Simulation summary

Within GGA-PBE, Co2FePt2 in I4/mmm, tetragonal is found to have a theoretical energy band gap of 0.0 eV. copper cobalt tin selenide (Cu2CoSnSe4) in Fmm2, orthorhombic (1.5 GPa) was studied in GGA-PBEsol, where its theoretical energy band gap equals 0.0 eV. Within PBE+D3(BJ), MoS8WZr2 in Pm, monoclinic ((001) biaxial strain, ε∥ = +3%, ε⊥ = 0) is found to have a theoretical energy band gap of 0.0 eV. Within HSE, AlAsPTl in P3m1, trigonal (at the lattice parameters of InAlPAs) is found to have a theoretical energy band gap of 0.5 eV. Within r²SCAN, PbTi3 in P63/mmc, hexagonal ((0001) plane strained biaxially by +1.2%) is found to have a theoretical energy band gap of 0.0 eV. Br2CuLi in P-4m2, tetragonal ((001) plane strained biaxially by +1.5%) was studied in PBE+D3(BJ), where its theoretical energy band gap equals 1.8 eV. Within r²SCAN, MoN2Ti in P-6m2, hexagonal (at the lattice parameters of HfMoN2) is found to have a theoretical energy band gap of 0.0 eV. Within PBE0@PBE, Sn2GeSiO8 in C2 is found to have a theoretical energy band gap of 5.2 eV. Within GW (G0W0 from LDA), Cd2STe in P-4m2, tetragonal is found to have a theoretical energy band gap of 1.2 eV. Within LDA, ruthenium(III) bromide (RuBr3) in P63/mcm, hexagonal ((0001) plane strained biaxially by -2.4%) is found to have a theoretical energy band gap of 0.0 eV. In the lab, GaP (P63mc) shows a band gap of 2.19 eV (nanostructure, film, 10 K, photoluminescence excitation). Within HSE, wurtzite GaP in P63mc is found to have a theoretical energy band gap of 2.1 eV. Measurements on unstrained HfO2 (phase not stated) find a band gap of 5.8 eV. Within GW (G0W0 from PBE), hafnium oxide (HfO2) in P42/nmc, tetragonal (+0.8% [100] uniaxial strain) is found to have a theoretical energy band gap of 6.1 eV. Experiment gives BeTe (zinc blende, F-43m) a band gap of 2.8 eV (300 K, indirect, optical reflection). Within LDA, beryllium telluride (BeTe) in Fm-3m, cubic is found to have a theoretical energy band gap of 0.0 eV. Lu2TaNbO8 in P2 was studied in GGA-PBEsol, where its theoretical energy band gap equals 3.5 eV. Within HSE06@PBE, a sheet of Bi2Se3 is found to have a theoretical energy band gap of 1.4 eV. HfMoN2 in P-6, hexagonal was studied in r²SCAN, where its theoretical energy band gap equals 0.0 eV. Within r²SCAN, YAl2InN4 in P2/m is found to have a theoretical energy band gap of 2.0 eV. Mg2S5Zn3 in R3m, rhombohedral ((0001) plane strained biaxially by +1.5%) was studied in GGA-PBE, where its theoretical energy band gap equals 2.3 eV. Within r²SCAN, PbFCl-type BaClF (1.5 GPa) is found to have a theoretical energy band gap of 5.9 eV. wurtzite copper hydride was studied in GW (G0W0 from PBEsol), where its theoretical energy band gap equals 1.0 eV. Within rev-vdW-DF2, CoGeH3 in Cmcm, orthorhombic (4 GPa) is found to have a theoretical energy band gap of 0.0 eV. An atomically thin sheet of Bi2GeTe4 was studied in HSE06@PBE, where its theoretical energy band gap equals 0.8 eV. Within WC, N4NbTiV2 in P3m1, trigonal ((0001) plane strained biaxially by -1.5%) is found to have a theoretical energy band gap of 0.0 eV. CCu4O6Si in C2, monoclinic (8 GPa) was studied in HSEsol, where its theoretical energy band gap equals 3.0 eV.